DFT results

Formula & Space group & Case & Theory & Remark & Result & experiment \\
\hline
tetragonal Hf$_2$N (dihafnium nitride) & P4$_2$/mnm & [001] axis strained uniaxially by +3% & CHGNet 0.3.0 (machine-learned potential) & - & energy relative to the unstrained cell 5.053 meV/atom; uniaxial stress, positive in tension 3.285 GPa & - \\
rock-salt scandium monoselenide & - & - & PBE & - & density of states within about 0.2 eV of the Fermi level 0.641 states/eV per atom; mean Fermi velocity 6.266 10⁵ m/s & - \\
CoNi3Si8 & Pmmm & +1.12% shear strain between [001] and [100] & LDA & doubtful & density of states within about 0.4 eV of the Fermi level 0.191 states/eV per atom & - \\
monoclinic Al$_5$N$_2$P$_2$As & Cm & - & MACE-MPA-0 (machine-learned potential) & - & lowest optical phonon at the zone centre (negative if imaginary) 97.54 cm⁻¹ & - \\
hexagonal barium strontium manganese oxide (BaSrMn$_2$O$_6$) & P$\bar{6}$m2 & ISPIN = 1 & PBEsol & - & energy relative to the ferromagnetic start 437.9 meV per Mn atom & - \\
AlBN2 & Amm2 & at 0.5 GPa & LDA & - & electron effective mass 0.46 m_e & - \\
V2PO5 & C2/c & - & PBE+U & - & volume 11.8 Å³/atom & - \\
PbHgSeTe & R3m & - & SevenNet-0 (machine-learned potential) & - & volume 38.7 Å³/atom & - \\
L12 AuNi$_3$ & - & - & r2SCAN & doubtful & mean Fermi velocity 2.216 10⁵ m/s & - \\
orthorhombic Pt-Co-Ni compound Pt$_3$CoNi$_8$ & Pmmm & - & PET-OMat-S (machine-learned potential) & - & shear modulus (Hill average) 92.18 GPa; Young's modulus (Hill average) 239.8 GPa & - \\
tetragonal Pb$_2$ZrTiO$_6$ (lead zirconate titanate 50/50) & P4/mmm & - & mBJ & - & hole mass (harmonic mean over directions) 0.541 m_e & - \\
orthorhombic vanadium titanium silicide (VTiSi$_2$) & Cmmm & - & PET-OMAD-S (machine-learned potential) & - & lowest optical phonon at the zone centre (negative if imaginary) 42.84 cm⁻¹ & - \\
monoclinic Ba$_2$SiN$_2$Cl$_2$ & C2/m & - & PBE & - & formation energy -1.39 eV/atom & - \\
cubic PbF$_2$ (plumbous fluoride) & Fm$\bar{3}$m & -1.2% (001) biaxial strain & vdW-DF & doubtful & hole mass (harmonic mean over directions) 5.715 m_e & - \\
orthorhombic MoO$_3$ (molybdic anhydride) & Ama2 & in the unit cell of CrO$_3$ & r2SCAN+D3(BJ) & - & mean distance from the Mo site to its 4 nearest neighbours 1.777 Å & - \\
orthorhombic SnCu$_2$P$_2$Cl$_2$ & Fmm2 & +2.4% [001] uniaxial strain, lateral dimensions fixed & PBE+D3(BJ) & - & mean distance to the nearest neighbour 2.342 Å; shortest distance from P to its first shell of neighbours 2.130 Å; longest distance from P to its first shell of neighbours 2.254 Å & - \\
monoclinic tantalum niobium carbide (Ta$_8$Nb$_2$C$_5$) & C2/m & - & SevenNet-0 (machine-learned potential) & - & volume 14.1 Å³/atom & - \\
orthorhombic cadmium mercury sulfide (Cd$_4$HgS$_5$) & Imm2 & +3% (001) biaxial strain, out-of-plane dimension fixed & Stillinger-Weber (force field) & - & lowest optical phonon at the zone centre (negative if imaginary) 65.02 cm⁻¹ & - \\
monoclinic Mn$_2$AsCl & Cm & in the unit cell of Mn$_2$PCl & r2SCAN+rVV10 & - & density of states within about 0.4 eV of the Fermi level 0.466 states/eV per atom; largest spin moment on one atom 3.699 μB & - \\
tetragonal GeSi$_3$ & P$\bar{4}$m2 & +3% (100) biaxial strain & PBE & - & volume 22.3 Å³/atom & - \\
Ge3N4 & I-43d & - & PBEsol & without LO-TO splitting & highest zone-center phonon 823 cm-1 & Ge3N4 (Fd-3m): highest zone-centre phonon 854 cm⁻¹ (polycrystal, Raman) \\
cubic barium zirconium oxide & - & [111] axis strained uniaxially by +0.5% & HSE06@PBE & - & computed smallest direct gap 5.220 eV & unstrained BaZrO3 (cubic perovskite, Pm-3m): smallest direct gap 4.86 eV (UV-visible transmittance) \\
cubic Mn-Ga compound Mn$_3$Ga & Pm$\bar{3}$n & [111] axis strained uniaxially by +0.5% & r2SCAN & doubtful & volume 15.4 Å³/atom & - \\
cubic lead ruthenium oxide (PbRuO$_3$) & Pm$\bar{3}$m & - & PBEsol & - & formation energy -1.02 eV/atom & - \\
monoclinic cadmium cobalt oxide (CdCo$_7$O$_8$) & Cm & - & PBE+U & - & magnetic moment 0.19 μB/atom & - \\
Cu2ZnPbO4 & P-3m1 & - & PBEsol & - & spin polarisation near the Fermi level -30.05 %; largest spin moment on one atom 0.193 μB & - \\
demicheleite-(Cl) (bismuth thiochloride) & Pnma & +1.5% (001) biaxial strain & PBE+D3(BJ) & - & lattice constant a 7.896 Å; lattice constant b 4.047 Å; lattice constant c 9.569 Å; density 6.006 g/cm³; mean distance to the nearest neighbour 2.723 Å; shortest distance from S to its first shell of neighbours 2.628 Å & BiSCl (Pnma): a = 7.7, b = 4, c = 9.87 Å (diffraction, on the paper's own axes); unstrained BiSCl (Pnma): density 6.04 g/cm³ (298 K, X-ray) \\
monoclinic tin cadmium oxide (SnCdO$_2$) & P2$_1$/m & - & PBEsol+D3(BJ) & - & volume 16.6 Å³/atom & - \\
L10 FeNi & P4/mmm & - & PBEsol & - & volume 10.8 Å³/atom & volume 11.49 Å³/atom (diffraction) \\
InAlSe3 & Cm & - & PBE+D3(BJ) & - & electron effective mass 0.36 m_e & - \\
brookite TiO2 & Pbca & +1% biaxial strain in the (001) plane & RPBE & - & hole mass (harmonic mean over directions) 1.542 m_e & unstrained TiO2 (anatase, I41/amd): hole mass 0.8 m_e \\
β-carborundum & - & at 10 GPa & CHGNet 0.3.0 (machine-learned potential) & - & volume 10.0 Å³/atom & SiC (F-43m) at ambient pressure: volume 10.35 Å³/atom (diffraction) \\